Simulation summary

We ran PET-OMAD-S (machine-learned potential) on hexagonal LaCl3 (P63/m) and found that its E_form is -2.01 eV atom⁻¹. Measurements on it find a formation enthalpy of -1072.2 kJ/mol (298 K).
We ran PET-OMAD-S (machine-learned potential) on Sn5PbC2Ge4 (C2) and found that its E_form is 0.50 eV atom⁻¹.
When Na2AlInSi4O12 (C2) is calculated with DFT-PBE, the electron effective mass is 0.44 m_0.
We ran BLYP on the (101) surface plane of CoNiSi4 (P4/mmm) (12.3 Å thick film) and found that its mean density of states in a window of roughly ±0.2 eV centred on EF is 0.261 states/eV per atom.
We ran DFT-PBE on cubic CaTiO3 (Pm-3m) and found that its volume per atom is 11.7 Å^3/atom. In the lab, CaTiO3 (Pnma) shows a volume of 11.18 Å³/atom (diffraction).
When substitutional Al on the Zn site (Al_Zn) in Cd3ZnS3Se (Ima2) (sublattice concentration 1/4) is calculated with DFT (r2SCAN), the theoretical maximum bandgap in the neighbourhood of the Fermi energy is 1.418 eV and the theoretical energy separation between the highest filled and lowest empty states is 0.000 eV.
We ran HSEsol on the (11-20) surface plane of RbPb2AsBr2 (P-6m2) (8.6 Å thick film) and found that its theoretical minimum direct energy gap is 1.323 eV.
We ran EAM (force field) on the (100) surface of NiCu2 (C2/m) (3.8 Å film) and found that its E_surf is 2.48 J m⁻².
We ran r2SCAN+rVV10 on a sheet of Pt2SSe3 (Pm) (2 layers) (remark: doubtful) and found that its valence band maximum below the vacuum level is 5.76 eV.
When the (010) surface plane of Ga6PAs5 (Cm) (12.1 Å thick film) is calculated with PBE+D3(BJ) (remark: doubtful: it includes the strain energy of another functional's geometry), the E_surf is 0.82 J m⁻².
We ran rev-vdW-DF2 on CrPt3Se8 (P2/m) and found that its mean density of states in a window of roughly ±0.4 eV centred on EF is 0.267 states/eV per atom, its degree of spin polarisation around EF is 22.20 % and its highest spin moment of any atom is 2.752 μ_B.
We ran HSE03 on the (10-11) surface plane of ilmenite-type NiTiO3 (8.4 Å thick film) and found that its highest spin moment of any atom is 1.698 μ_B.
When the (11-20) surface of alpha-GeTe (R3m) (10.4 Å film) is calculated with PW91 (remark: doubtful: it includes the strain energy of another functional's geometry), the E_surf is 0.27 J m⁻².
We ran r2SCANh on YInZn2Si2N6 (P1) and found that its theoretical band gap is 3.04 eV.
We ran r2SCAN+D4 on In3GaP4 (P1) and found that its theoretical maximum bandgap in the neighbourhood of the Fermi energy is 1.169 eV and its theoretical energy separation between the highest filled and lowest empty states is 1.169 eV. When In0.75Ga0.25P (P63mc) is measured, the band gap is 1.6 eV (nanostructure, 10 K, photoluminescence assigned to band-to-band emission).
When MgZn3O4 (P3m1) is calculated with HSE06@PBE, the theoretical band gap is 2.88 eV. In the lab, Mg0.25Zn0.75O (alloy, wurtzite, P63mc) shows a band gap of 3.8 eV (film, 300 K, optical absorption).
We ran PBE+D3 on a sheet of BiSb5Se6Te3 and found that its conduction band minimum below the vacuum level is 4.77 eV.
We ran vdW-DF-cx on the (10-10) surface plane of VMoC2 (R-3m) (4.3 Å thick film) (remark: doubtful: it includes the strain energy of another functional's geometry) and found that its E_surf is 3.56 J m⁻².
When the (100) surface plane of In3P2As (Imm2) (4.2 Å thick film) is calculated with DFT (r2SCAN), the valence band maximum below the vacuum level is 5.51 eV.
When the (010) surface plane of InGaAlP3 (Cm) (5.9 Å thick film) is calculated with DFT-PBEsol, the E_surf is 0.89 J m⁻².
When a neutral Ga vacancy (site 2 of 2) in InGa2AlO6 (R3) (40-atom cell) is calculated with DFT-PBE, the net spin magnetic moment per cell is 3 μ_B and the highest spin moment of any atom is 0.406 μ_B.
We ran DFT (r2SCAN) on a sheet of InTe (R3m) (3 layers) and found that its hole effective mass mh* harmonically averaged over directions is 0.900 m_0.
We ran DFT (r2SCAN) on the neutral O vacancy (V_O) (next to 5 Mg and 1 Zn) in Mg2ZnO3 (P21/m) (24-atom supercell) and found that its theoretical maximum bandgap in the neighbourhood of the Fermi energy is 2.590 eV and its theoretical energy separation between the highest filled and lowest empty states is 2.590 eV.
When the (110) surface plane of rock-salt SrTe (14.0 Å thick film) is calculated with DFT-PBE, the valence band maximum below the vacuum level is 4.15 eV.